First-principles data

According to DFT (PBEsol), CsAu (Pm$\bar{3}$m) (-2.25% [111] uniaxial strain, lateral dimensions fixed) has a m$_{e}$* of 0.18 m₀.
At the optB88-vdW level, L12 MgAg3 (Pm-3m) (+1% biaxial strain in the (001) plane) shows a density of states N(E) averaged over approximately E$_{F}$ ± 0.2 eV of 0.284 states/eV per atom, a mean magnitude of the group velocity on the Fermi surface of 12.91 10⁵ m/s, a total energy per atom referenced to zero strain of 1.235 meV/atom and an avg. in-plane stress (+ = tension) of 0.893 GPa.
According to DFT (PBEsol), MnFePtNi5 (Amm2) has a net magnetic moment μ of 1.2 μB per atom.
According to PET-OMAD-S (machine-learned potential), ordered Hg$_{0.25}$Zn$_{0.75}$S (Pm) (under biaxial strain of +1% in the (010) plane) has a total energy per atom referenced to zero strain of 1.565 meV/atom and an avg. in-plane stress (+ = tension) of 1.203 GPa.
At the PET-MAD-S 1.6 (machine-learned potential) level, SrBPF$_{10}$ (P$\bar{6}$2m) shows a V/N of 13 Å3/atom.
At the DFT (PBE) level, TaVN$_{2}$ (Pmm2) (-3% [100] uniaxial strain, lateral dimensions fixed) shows a lowest optical-branch frequency at the BZ center (negative for an imaginary mode) of 237.9 cm⁻¹.
At the optB88-vdW level, Pd (Fm-3m) shows a V/N of 15 Å3/atom. In the lab, it shows a volume of 14.75 Å³/atom (diffraction).
According to HSE06@PBE, CdBeSSe (P3m1) has a calculated minimum direct energy gap of 1.863 eV.
According to optB88-vdW, L10 NiCu (P4/mmm) (remark: doubtful) has a density of states N(E) averaged over approximately E$_{F}$ ± 0.2 eV of 1.181 states/eV per atom.
According to DFT (PBE), ordered EuSe$_{0.5}$Te$_{0.5}$ (R$\bar{3}$m) (under biaxial strain of +0.8% in the (0001) plane) has a mean magnitude of the group velocity on the Fermi surface of 1.394 10⁵ m/s, a maximum site-projected spin moment of 6.609 μ_B, a total energy per atom referenced to zero strain of 0.607 meV/atom and an avg. in-plane stress (+ = tension) of 0.526 GPa.
At the SevenNet-l3i5 (machine-learned potential) level, Mg$_{2}$HgO$_{3}$ (Immm) shows a lowest optical-branch frequency at the BZ center (negative for an imaginary mode) of 25.23 cm⁻¹.
At the optB86b-vdW level, 2H-Si$_{0.5}$Ge$_{0.5}$ (remark: doubtful: it includes the strain energy of another functional's geometry) shows a relative energy E$_{rel}$ (reference: Pm structure) of 18.59 meV/atom.